Simulation summary

Al5P2As3 (space group No. 119) was studied in hybrid DFT (HSE06), where its theoretical lowest direct band-gap energy E_dir equals 2.224 eV.
Within DFT (PBEsol), Ca4Si2Se7S (space group No. 6) (+1.6% biaxial strain in the (100) plane) is found to have a theoretical lowest direct band-gap energy E_dir of 2.360 eV.
BaSrCa2O2Te2 (space group No. 156) was studied in hybrid DFT (HSE06), where its theoretical lowest direct band-gap energy E_dir equals 2.656 eV.
LuTl2InCl6 (space group R3) (on the lattice of ScTl2InCl6) was studied in mBEEF, where its theoretical lowest direct band-gap energy E_dir equals 3.738 eV.
Ag2GaBSSe3 (space group P1) (+1% biaxial strain in the (001) plane) was studied in DD-RSH-CAM, where its theoretical lowest direct band-gap energy E_dir equals 2.482 eV.
ScAlN2 (space group P4/mmm) (at 3 GPa) was studied in hybrid DFT (HSE06), where its theoretical lowest direct band-gap energy E_dir equals 1.794 eV.
Within HISS+SOC, the barium lead oxide Ba4PbO5 (space group No. 79) (+1% biaxial strain in the (001) plane) is found to have a theoretical lowest direct band-gap energy E_dir of 4.128 eV.
Within DFT (r2SCAN), Mg2Zn4S5Se (space group No. 25) is found to have a theoretical lowest direct band-gap energy E_dir of 0.793 eV.
Within hybrid DFT (HSE06), K2TeS3 (space group No. 9) is found to have a theoretical lowest direct band-gap energy E_dir of 3.303 eV.
Within DFT-LDA, 2H-CuAlO2 (space group P63/mmc) is found to have a theoretical lowest direct band-gap energy E_dir of 2.496 eV.
Within DFT (PBEsol), the cesium magnesium copper selenide CsMgCuSe2 (space group No. 67) is found to have a theoretical lowest direct band-gap energy E_dir of 2.006 eV.
the calcium fluoride CaF2 (space group No. 189) was studied in DD-RSH-CAM+SOC, where its theoretical lowest direct band-gap energy E_dir equals 13.37 eV. In experiments on CaF2 (Fm-3m), the smallest direct gap is 12.1 eV (far-UV reflectance).
Within DFT-LDA, SnPb4Se2Te3 (space group No. 160) is found to have a theoretical lowest direct band-gap energy E_dir of 0.348 eV.
alpha-Bi2SeO5 (space group Aem2) (+4.5% biaxial strain in the (001) plane, other dimensions held) was studied in M06-HF, where its theoretical lowest direct band-gap energy E_dir equals 10.64 eV.
the sodium magnesium hydride Na2MgH4 (space group No. 139) was studied in SCAN0 (remark: doubtful: the cell isn't fully relaxed), where its theoretical lowest direct band-gap energy E_dir equals 6.157 eV.
Within TASK, ScInGaN3 (space group P3m1) is found to have a theoretical lowest direct band-gap energy E_dir of 2.705 eV.
KGaPo2 (space group No. 140) was studied in HISS, where its theoretical lowest direct band-gap energy E_dir equals 1.489 eV and its mh* (harmonic average over directions) equals 0.481 m₀.
Within MN15, As2O3 (space group No. 62) is found to have a theoretical lowest direct band-gap energy E_dir of 5.237 eV. Experiment gives As2O3 (monoclinic, P21/c) a band gap of 4.0 eV.
the indium aluminum phosphide In3Al4P7 (space group No. 160) (+3.6% uniaxial strain along [1-100], other dimensions held) was studied in HISS, where its theoretical lowest direct band-gap energy E_dir equals 2.704 eV.
Hf3S4Se2 (space group No. 156) was studied in rev-vdW-DF2, where its theoretical lowest direct band-gap energy E_dir equals 1.404 eV.
Mg2SeTe (space group No. 160) (-2.4% biaxial strain in the (0001) plane) was studied in HSE12, where its theoretical lowest direct band-gap energy E_dir equals 2.785 eV, its total energy per atom referenced to zero strain equals 8.749 meV/atom and its average in-plane stress (σxx + σyy)/2 (tensile > 0) equals -1.995 GPa.
Zr2TiSiO8 (space group No. 21) was studied in hybrid DFT (HSE06), where its theoretical lowest direct band-gap energy E_dir equals 4.177 eV.
Within hybrid DFT (HSE06), CdZn4Se3Te2 (space group No. 160) is found to have a theoretical lowest direct band-gap energy E_dir of 0.874 eV.
Within DD-r²SCANH, KAlO2 (space group Pna21) (on the lattice of AgAlO2) is found to have a theoretical lowest direct band-gap energy E_dir of 8.502 eV.
Sr3MoO6 (space group C2/m) (on the lattice of Ba3MoO6) was studied in DFT-LDA, where its theoretical lowest direct band-gap energy E_dir equals 2.238 eV.
the calcium aluminum arsenide Ca3Al2As4 (space group No. 15) (+1.2% biaxial strain in the (010) plane) was studied in hybrid DFT (HSE06), where its theoretical lowest direct band-gap energy E_dir equals 1.780 eV, its total energy per atom referenced to zero strain equals 2.310 meV/atom and its average in-plane stress (σxx + σyy)/2 (tensile > 0) equals 1.226 GPa.
Mg3NP (space group Pm-3m) was studied in hybrid DFT (HSE06), where its theoretical lowest direct band-gap energy E_dir equals 2.512 eV.
Ru3As7P5 (space group No. 1) (+1% uniaxial strain along [010]) was studied in hybrid DFT (HSE06), where its theoretical lowest direct band-gap energy E_dir equals 1.814 eV.
Within r²SCAN+D3(BJ)-ATM, KIF6 (space group No. 148) is found to have a theoretical lowest direct band-gap energy E_dir of 4.285 eV.
Within hybrid DFT (HSE06), In3GaP4 (space group Pmm2) is found to have a theoretical lowest direct band-gap energy E_dir of 1.571 eV. In the lab, In0.75Ga0.25P (P63mc) shows a band gap of 1.6 eV (nanostructure, 10 K, photoluminescence assigned to band-to-band emission).
Within hybrid DFT (HSE06), the cadmium indium sulfide CdIn2S4 (space group No. 111) is found to have a theoretical lowest direct band-gap energy E_dir of 2.463 eV. As measured, CdIn2S4 (Fd-3m) has a smallest direct gap of 2.62 eV (300 K, absorption).
Within DFT-LDA, BaAl2ZrO6 (space group P-3m1) is found to have a theoretical lowest direct band-gap energy E_dir of 2.346 eV.